{"formula": "A-type yttrium sesquioxide", "experiment": "Y2O3 (bixbyite, Ia-3): band gap 5.5 eV", "xc": "HSE", "theoretical band gap E_g [eV]": 5.77}